DFT results

SCAN predicts that Na4Br3Cl in Pm-3m (-1% biaxial strain in the (001) plane) has a mean electron effective mass of 0.34 m_e.
GGA-PBE gives Al10MoW in P312, #149 ([11-20] axis strained uniaxially by +2%) a density of states within about 0.4 eV of the Fermi level of 0.196 states/eV per atom.
GFN1-xTB (tight binding) gives GaInP2 in P3m1, #156 (biaxially strained by -4.5% in the (0001) plane, cell otherwise fixed) (remark: without LO-TO splitting) a highest zone-center phonon frequency of 424 cm-1. When unstrained GaInP2 (alloy, F-43m) is measured, the highest zone-centre phonon is 372 cm⁻¹ (infrared transmission).
AM05 gives Ti2LaKO6 in P4/mmm, #123 a calculated band gap of 1.8 eV.
GLLB-SC predicts that sodium tetrafluoroaurate in I4/mcm, #140 has a calculated smallest direct gap of 3.574 eV.
PET-OMat-S (machine-learned potential) gives MoZrN2 in R-3m, #166 a volume of 11 Å³/atom.
r²SCAN gives CrCo3 in R-3m a density of states within about 0.2 eV of the Fermi level of 0.822 states/eV per atom, a mean Fermi velocity of 3.780 10⁵ m/s, a spin polarisation near the Fermi level of -17.63 % and a largest spin moment on one atom of 1.889 μB.
SevenNet-l3i5 (machine-learned potential) gives Ta2AlScO8 in P2, #3 (remark: without LO-TO splitting) a highest zone-center phonon frequency of 806 cm-1.
MACE-MPA-0 (machine-learned potential) gives NiMnFe2 in P3m1, #156 a lowest optical phonon at the zone centre (negative if imaginary) of 80.02 cm⁻¹.
SevenNet-0 (machine-learned potential) gives AlTiSc2O6 in Fm-3m, #225 (remark: without LO-TO splitting) a highest zone-center phonon frequency of 878 cm-1.
GGA-PBEsol predicts that Ti2SiC in P-6m2 has a density of states within about 0.2 eV of the Fermi level of 0.374 states/eV per atom and a mean Fermi velocity of 4.084 10⁵ m/s.
GGA-PBEsol predicts that Ti2ZrHfSi4 in Pm, #6 ((001) biaxial strain, ε = +1%) has a density of states within about 0.2 eV of the Fermi level of 0.296 states/eV per atom.
revTPSS gives PtMnAs in P4_2/mmc, #131 (in the unit cell of MnPtSb) a net magnetic moment of 1.6 μB/atom.
PBE+D3(BJ) predicts that Ga3LuO6 in Cm, #8 ((010) biaxial strain, ε = +2.4%) has a mean electron effective mass of 0.25 m_e.
GGA-PBE gives In3Ru in P4_2/mnm, #136 ([001] axis strained uniaxially by +3%) a calculated band gap of 0.3 eV.
GGA-PBE predicts that tetragonal zircon bismuth vanadate in I4_1/amd, #141 ([110] axis strained uniaxially by -1.2%) has a lowest optical phonon at the zone centre (negative if imaginary) of 63.03 cm⁻¹, a mean electronic relative permittivity of 5.684 and a long-wavelength refractive index (mean over directions) of 2.384. Measurements on unstrained BiVO4 (phase not stated) find a refractive index of 2.45 (at 670 nm, mean index).
GGA-PBEsol predicts that ZnRh2O4 in Fd-3m has a hole mass (harmonic mean over directions) of 2.340 m_e.
r²SCAN gives barium hexafluorostannate in P2/m, #10 a formation energy of -3.0 eV/atom.
MACE-MPA-0+D3(BJ) (machine-learned potential) gives TiBaO2S in P4/mmm, #123 (under an applied pressure of 2.5 GPa) a volume of 16 Å³/atom.
GGA-PBEsol predicts that Ga5As3Sb2 in Cm, #8 ((001) biaxial strain, ε = -3.6%) has a volume of 24 Å³/atom.
PET-MAD-S 1.6 (machine-learned potential) predicts that Al5CuW2 in P4/mmm, #123 ((110) biaxial strain, ε = -1.6%) has a volume of 14 Å³/atom.
GGA-PBEsol predicts that a freestanding sheet of WSSe (isotropic in-plane strain of +2.4%) has a lowest optical phonon at the zone centre (negative if imaginary) of 198.9 cm⁻¹.
PBE+D3 gives CuMgGe2O6 in R3, #146 (under an applied pressure of 6 GPa) a net magnetic moment of 0.1 μB/atom.
WC predicts that ZrSiO4 in Cmmm has a hole mass (harmonic mean over directions) of 1.680 m_e.